Simulation summary

According to r2SCAN+D3, La5Ge3 [P63/mcm, hexagonal] has a net spin moment of 0.18 μ_B/atom.

At the AM05 level, BeBr2 [Ibam] (remark: it relaxed far from the starting structure) shows a mean atomic volume of 67.7 Å³ per atom. Experiment gives it a volume of 26.77 Å³/atom (diffraction).

At the r2SCANh level, chalcopyrite ZnSnAs2 shows a stiffness matrix element C33 of 98.8 GPa, a stiffness matrix element C44 of 48.4 GPa and a stiffness matrix element C66 of 48.2 GPa.

According to DFT-LDA, orthorhombic As2O5 has a formation energy of -1.40 eV atom⁻¹. As measured, it has a formation enthalpy of -924.9 kJ/mol, or -1.369 eV/atom.

At the MACE-MPA-0 (a learned potential that was trained on PBE), at its own relaxed structure and not DFT's level, otavite (CdCO3) [R-3c] shows a mean atomic volume of 12.0 Å³ per atom. Measurements on it find a volume of 11.39 Å³/atom (diffraction).

At the r2SCAN meta-GGA level, A15 Cr3Si shows a mean atomic volume of 11.5 Å³ per atom. When it is measured, the volume is 11.81 Å³/atom (diffraction).

According to MS2, hexagonal CrH [P63/mmc, hexagonal] has a site-resolved spin magnetic moment of Cr of 1.76 μB.

At the rVV10 level, RbAuCl4 [C2/c] shows a mean atomic volume of 28.3 Å³ per atom. Measurements on it find a volume of 29.33 Å³/atom (diffraction).

At the DFT (PBE) level, Ti2InC MAX phase shows a length of lattice vector a of 3.144 Å and a unit-cell parameter c of 14.214 Å. In experiments on Ti2InC (P63/mmc), a = 3.13, c = 14.06 Å (MAX phase).

At the DD-r2SCANH level, Ti3O5(OH)2 [C2/m, monoclinic] (on the r2SCAN+rVV10 structure) shows a theoretical E_g (direct) of 5.77 eV. In the lab, Ti3O5(OH)2 (layered trititanate, C2/m) shows a band gap of 3.65 eV (nanostructure, UV-vis diffuse reflectance).

According to r2SCAN+rVV10, natisite-type Li2TiGeO5 has a theoretical energy band gap of 4.12 eV.

According to AM05, CrF2 [P21/c, monoclinic] has a site-resolved spin magnetic moment of Cr of 3.03 μB. Experiment gives it an ordered moment of 3.6 μB (monoclinic distorted rutile, for Cr, neutron powder diffraction).

According to HSE06+D3, rock-salt LiBr has a length of lattice vector a of 5.339 Å. As measured, it has a = 5.49 Å (298 K).

At the r2SCAN meta-GGA level, orthorhombic BeSiN2 [Pna21] shows a binding energy per atom relative to free atoms of 5.90 eV atom⁻¹.

At the r2SCAN0 level, orthorhombic EuF3 shows a site-resolved spin magnetic moment of Eu of 5.91 μB.

At the r2SCAN+rVV10 level, EuZn2P2 [P-3m1] shows a v_L of 4.83 km/s, a transverse sound velocity of 2.84 km/s and a Debye temperature θ_D of 346 K.

According to DFT (PBEsol), SbTeI [C2/m] has a length of lattice vector a of 13.766 Å, a b of 4.207 Å, a unit-cell parameter c of 9.162 Å and a lattice parameter β of 128.91 deg. As measured, it has a = 13.698, b = 4.229, c = 9.191 Å (monoclinic, single crystal, single-crystal XRD, on the paper's own axes).

According to r2SCAN+rVV10, CsCl-type LaAg [Pm-3m, cubic] has a stiffness matrix element C33 of 74.0 GPa, a stiffness matrix element C44 of 23.6 GPa and a stiffness matrix element C66 of 23.6 GPa. Experimentally, LaAg (Pm-3m) has a C44 of 20.9 GPa (270 K, elastic constant measurement).

At the revPBE level, AlB2-type LuB2 [P6/mmm, hexagonal] shows a length of lattice vector a of 3.251 Å and a unit-cell parameter c of 3.719 Å. In the lab, it shows a = 3.246, c = 3.704 Å (hexagonal).

According to PBE0, EuIr2Si2 [I4/mmm] has a net spin moment of 1.39 μ_B/atom.

At the BLYP level, Mg3Sb2 [P-3m1] shows a formation energy of -0.46 eV atom⁻¹. Experimentally, it has a formation enthalpy of -68 kcal/mol.

According to r2SCAN meta-GGA, La3CuGeSe7 [P63, hexagonal] has a formation energy of -1.64 eV atom⁻¹.

According to vdW-DF3-opt2, antifluorite Rb2S has a theoretical E_g (direct) of 2.20 eV.

According to MS2, Reuss's bound, as under hydrostatic pressure, alpha-SnSe [Pnma] has a bulk modulus K of 33 GPa. In the lab, it shows a bulk modulus of 39.8 GPa (GeS-type orthorhombic (Phase I), powder, 300 K, EOS fit to synchrotron XRD P-V data).